DFT results

At the PBEsol+D3(BJ) level, a 2D slab of CdH2O2 shows a VBM depth below vacuum of 4.4 eV. At the PBE+D3(BJ) level, MgZrO3 (P4mm) shows a mean atomic volume of 14 Å³/atom. According to GGA-PBEsol, Ba2ZrHfO6 (Fm-3m) (in the Ba2ZrTiO6 lattice) has a Hill-averaged Poisson ratio of 0.269, a longitudinal wave speed cL in a polycrystal of 7.012 km s⁻¹, an aggregate shear-wave velocity VS of 3.941 km s⁻¹ and a Debye temperature from elastic constants of 546.8 K. At the GGA-PBE level, ScSbTe3 (Cc) shows an E_form of -0.5 eV per atom. At the GGA-PBE level, Pb3Al (P-6m2) shows a mean atomic volume of 29 Å³/atom. At the SevenNet-0 (machine-learned potential) level, NiMo (P-6m2) shows a mean atomic volume of 13 Å³/atom. According to PET-OMAD-S (machine-learned potential), GeBi2Te4 (I-4m2) (remark: without LO-TO splitting) has a highest-frequency Γ mode without LO–TO splitting of 110 cm-1. Experimentally, GeBi2Te4 (R-3m) has a highest zone-centre phonon of 159.8 cm⁻¹ (single crystal, 4 K, Raman scattering). At the GGA-PBE level, Ti2SiGe (Pmmm) shows a density of states within about 0.2 eV of the Fermi energy of 0.616 states/eV per atom. According to GGA-PBEsol, Zn3Sb2O8 (P21/c) has a theoretical density of 5.423 g cm⁻³, an average distance from each atom to its closest neighbor of 1.926 Å, an a of 5.824 Å, a lattice constant b of 8.739 Å, a c-axis lattice parameter of 7.705 Å and a cell angle beta (conventional cell) of 117.6 degrees. At the GGA-PBE level, TeSeO6 (Pmma) (remark: doubtful) shows a density of states within about 0.4 eV of the Fermi energy of 0.491 states/eV per atom. According to HSE06@PBE, Sr2Ta2O7 (Fd-3m) has a calculated energy gap of 3.5 eV. Experiment gives Sr2Ta2O7 (Cmcm) a band gap of 4.55 eV (powder). According to GGA-PBE, TaSnS2 (P63/mmc) has an E_form of -0.8 eV per atom. According to HSE06@PBE, MgCdTe2 (R3m) has a calculated minimum vertical band gap of 1.923 eV. At the DFT-LDA level, InNaSe (P4/mmm) shows a density of states within about 0.2 eV of the Fermi energy of 0.314 states/eV per atom, a mean magnitude of the group velocity on the Fermi surface of 7.252 10⁵ m/s, a VRH shear modulus G of 12.61 GPa, a VRH Young's modulus of 32.18 GPa, a second-order elastic constant C11 of 38.15 GPa and a second-order elastic constant C12 of 21.16 GPa. At the SevenNet-0 (machine-learned potential) level, CoCu3 (Cmmm) (+1% uniaxial strain along [100]) shows a mean atomic volume of 12 Å³/atom. According to SCAN, Hf2Si2SeS (P4mm) has an E_form of -1.1 eV per atom.